Computed values

| formula | space group | system | theory | result | experiment |
|---|---|---|---|---|---|
| Mo2VTaB4 | Amm2, no. 38 | - | DFT (r2SCAN) | interband ε2 (0.5 eV) 56; interband ε2 (0.75 eV) 46; interband ε2 (1 eV) 32; interband ε2 (1.25 eV) 28; interband ε2 (1.5 eV) 27; interband ε2 (2 eV) 19 | - |
| Au3Sn2Te2 | C2/m | - | r2SCAN+rVV10 | theoretical band gap 0.00 eV | - |
| LiMn3(HSeO3)6(SeO3)2 | R-3 | - | r2SCAN+U | Curie temperature 31 K; mean field temperature 42 K; Curie Weiss temperature 42 K; magnon bandwidth 8.2 meV; spin wave stiffness 29 meV Å²; exchange stiffness 0.26 pJ/m | - |
| EuVO8Se2 | P-1, no. 2 | - | DFT (r2SCAN) | volume 13.5 Å³/atom | EuVO8Se2 (P21/m): volume = 13.44 Å³/atom (293 K, diffraction) |
| ordered NiPtSn0.5Si0.5 | P4mm, no. 99 | - | DFT (r2SCAN) | electrons per atom (filled shells, Sn 5p) 2.9; band centre from the Fermi level (filled shells, Sn 5p) -4.74 eV; electrons per atom (filled shells, Si 3p) 2.9; band centre from the Fermi level (filled shells, Si 3p) -5.47 eV | - |
| Al2NiZr3C | Fd-3m, no. 227 | - | DFT (r2SCAN) | electrons per atom (filled shells, Zr 4d) 3.0; band centre from the Fermi level (filled shells, Zr 4d) -2.19 eV; electrons per atom (filled shells, Ni 3d) 8.8; band centre from the Fermi level (filled shells, Ni 3d) -2.06 eV; electrons per atom (filled shells, Al 3p) 2.5; band centre from the Fermi level (filled shells, Al 3p) -2.86 eV | - |
| Cu3Ti2 | Cmcm, no. 63 | - | DFT (r2SCAN) | largest spin moment within a sphere 0.65 μB | - |
| Zn2Sr3P4 | C2/m, no. 12 | - | DFT (r2SCAN) | shear modulus 38.0 GPa; Young's modulus 93.7 GPa; Poisson ratio 0.23; density 4.17 g/cm³; hydrostatic bulk modulus 58.1 GPa; universal anisotropy index 0.21 | - |
| GaRu3Mn2 | Cmmm, no. 65 | - | DFT (r2SCAN) | field gradient Vzz (Mn) -0.76 ×10²¹ V/m²; field gradient's asymmetry (Mn) 0.71; quadrupole coupling size (Mn) 6.08 MHz; highest NQR line (Mn) 1.69 MHz; field gradient Vzz (Ga) 2.04 ×10²¹ V/m²; field gradient's asymmetry (Ga) 0.46 | - |
| La2ZrRh4As3 | P-4m2 | - | DFT (r2SCAN) | resistivity times mean free path along worst axis 42.0 ×10⁻¹⁶ Ω m² | - |
| BiInAu3 | P21/m, no. 11 | - | DFT (r2SCAN) | volume 22.1 Å³/atom | - |
| NbWPd | P4/nmm | - | DFT (r2SCAN) | colour CIELAB (L*) 81; colour CIELAB (a*) -1; colour CIELAB (b*) 1; colour CIELAB (C*) 1 | - |
| AuV7 | Pm-3, no. 200 | 197Au Mössbauer spectrum | DFT (r2SCAN) | quadrupole splitting (Au) 0.00 mm/s | - |
| Hf3Si | I4/mmm | - | DFT (r2SCAN) | colour CIELAB (L*) 76; colour CIELAB (a*) 4; colour CIELAB (b*) 0.00; colour CIELAB (C*) 4 | - |
| TlAg2IF2 | P21/m | - | DFT (r2SCAN) | field gradient Vzz (Tl) -19.5 ×10²¹ V/m²; field gradient's asymmetry (Tl) 0.09; field gradient Vzz (I) -24.0 ×10²¹ V/m²; field gradient's asymmetry (I) 0.22; quadrupole coupling size (I) 399 MHz; highest NQR line (I) 119 MHz | - |
| SrRuP2O8 | C2/m, no. 12 | - | DFT (r2SCAN) | shear modulus 46.5 GPa; Young's modulus 116 GPa; Poisson ratio 0.25; density 4.08 g/cm³; hydrostatic bulk modulus 68.3 GPa; universal anisotropy index 0.98 | - |
| RhNa3F6 | P21/c, no. 14 | - | DFT (r2SCAN) | formation energy -2.58 eV/atom | - |
| ScSb3S6 | P21/m | 121Sb Mössbauer spectrum | r2SCAN+rVV10 | mean isomer shift against InSb -5.50 mm/s | - |
| alpha-V2Mg2O7 | - | - | r2SCAN shifted to the HSE06 gap | onset of direct absorption at 1 per μm 4.83 eV; theoretical onset above band gap 0.05 eV; onset of direct absorption at 10 per μm 4.99 eV; direct absorption at 589 nm 0.00 per μm; efficiency of an ideal solar cell 0.5 μm thick by direct absorption 0.0 % | - |
| Sn3ZnAg4Sr2 | P-4m2, no. 115 | - | DFT (r2SCAN) | field gradient Vzz (Sr) 2.04 ×10²¹ V/m²; field gradient's asymmetry (Sr) 0.01; quadrupole coupling size (Sr) 15.1 MHz; highest NQR line (Sr) 2.51 MHz; field gradient Vzz (Zn) 1.79 ×10²¹ V/m²; field gradient's asymmetry (Zn) 0.00 | - |
| C26H20B2F8N8Pd | P-1, no. 2 | - | r2SCAN+rVV10 shifted to the HSE06 gap | onset of direct absorption at 1 per μm 3.70 eV; theoretical onset above band gap 0.08 eV; onset of direct absorption at 10 per μm 4.07 eV; direct absorption at 589 nm 0.00 per μm; efficiency of an ideal solar cell 0.5 μm thick by direct absorption 0.5 % | - |
| CoSr2F6 | P21/c, no. 14 | - | r2SCAN+U | Curie Weiss temperature -0.047 K | - |
| CoYB2 | Pnma, no. 62 | - | r2SCAN shifted to the HSE06 gap | refractive index at 589 nm (along a) 4.39; refractive index at 589 nm (along b) 5.09; refractive index at 589 nm (along c) 4.95 | - |
| AlVHf | Cmcm, no. 63 | - | DFT (r2SCAN) | formation energy -0.28 eV/atom | - |